Simulation summary

Al$_4$CdCuO$_8$ in F$\bar{4}$3m, No. 216 by vdW-DF -> net magnetization 0.07 Bohr magnetons per atom
IrMn$_2$Ni in C2/m, No. 12 by PBE -> net magnetization 0.00 Bohr magnetons per atom
Ba2RuNbO6 in P4/mmm, at 1.5 GPa by PBE -> net magnetization 0.00 Bohr magnetons per atom
Mn$_6$ScSi$_3$Sn$_3$ in P$\bar{6}$m2, No. 187, -1.2% isotropic strain within the (0001) plane by PBEsol -> net magnetization 0.89 Bohr magnetons per atom
F$_4$MnNi in Cmmm, No. 65 by vdW-DF-C09 -> net magnetization 0.50 Bohr magnetons per atom
FePd in R$\bar{3}$m, No. 166, -2% isotropic strain within the (0001) plane by LDA -> net magnetization 1.53 Bohr magnetons per atom; vs measured: unstrained Fe0.5Pd0.5 (alloy, Fm-3m): saturation moment per atom = 1.586 μB
CoLu$_2$O$_4$ in Pnma, No. 62 by r2SCAN -> net magnetization 0.00 Bohr magnetons per atom
Co$_4$Fe$_5$Pd in P4/mmm, No. 123, +0.5% isotropic strain within the (001) plane by LDA -> net magnetization 2.07 Bohr magnetons per atom
FeIrNi$_2$ in Pmm2, No. 25, uniaxial ε_[010] = +1.5%, ε$_⊥$ = 0 by PBE -> net magnetization 1.06 Bohr magnetons per atom
CsF$_6$MgV in Imma, No. 74 by PBE+U -> net magnetization 0.22 Bohr magnetons per atom
ReSnSe4 in P2/m, #10 by LDA -> net magnetization 0.07 Bohr magnetons per atom
F$_7$MnTa in P2$_1$/m, No. 11 by r2SCAN -> net magnetization 0.56 Bohr magnetons per atom